compound & symmetry & system & expt. & method & remark & result \\
\hline
MoNi & P-6m2 & - & - & WC & without LO-TO splitting & highest zone-center phonon frequency 268 cm-1 \\
InBiSe2Te & R3m & - & - & PET-OMAD-S+D3(BJ) (machine-learned potential) & - & elastic constant C44 27.13 GPa; Poisson's ratio (Hill average) 0.279 \\
PbLaLiP2 & Pmmm & - & - & GGA-PBEsol & - & density of states within about 0.2 eV of the Fermi level 0.283 states/eV per atom \\
TiZrHfSiO8 & I-4m2 & +2% biaxial strain in the (110) plane, other dimensions held & - & GGA-PBE & - & mean electron effective mass 1.77 m_e \\
HfS3 & P21/m & +3% biaxial strain in the (001) plane & - & PBE+D3(BJ) & - & lowest optical phonon at the zone centre (negative if imaginary) 66.44 cm⁻¹ \\
NbTi2PbO6 & R32 & - & - & SevenNet-0 (machine-learned potential) & - & lowest optical phonon at the zone centre (negative if imaginary) -237.2 cm⁻¹ \\
Sc4InAl2GaN8 & P2/m & -1% uniaxial strain along [010] & - & GGA-PBEsol & - & lattice constant a 5.394 Å; lattice constant b 3.054 Å; lattice constant c 10.28 Å; density 5.277 g/cm³; mean distance to the nearest neighbour 2.140 Å; shortest distance from N to its first shell of neighbours 2.062 Å \\
RbOH & Cmcm & +4.5% shear strain between [010] and [001] & - & DFT-LDA & - & hole mass (harmonic mean over directions) 1.570 m_e; energy relative to the unstrained cell 0.176 meV/atom; shear stress 0.157 GPa \\
LiTl & Fd-3m & - & LiTl (Pm-3m): volume = 20.32 Å³/atom (diffraction) & r2SCAN meta-GGA & - & volume 21.7 Å³/atom \\
SnSe2 & - & two-dimensional (2D) nanosheet & - & SevenNet-0+D3(BJ) (machine-learned potential) & without LO-TO splitting & highest zone-center phonon frequency 197 cm-1 \\
ZnGaScO4 & R3m & - & - & CHGNet 0.3.0 (machine-learned potential) & without LO-TO splitting & highest zone-center phonon frequency 596 cm-1 \\
Ti2Nb3N5 & R-3m & +1% biaxial strain in the (11-20) plane & - & GGA-PBE & - & volume 10.4 Å³/atom \\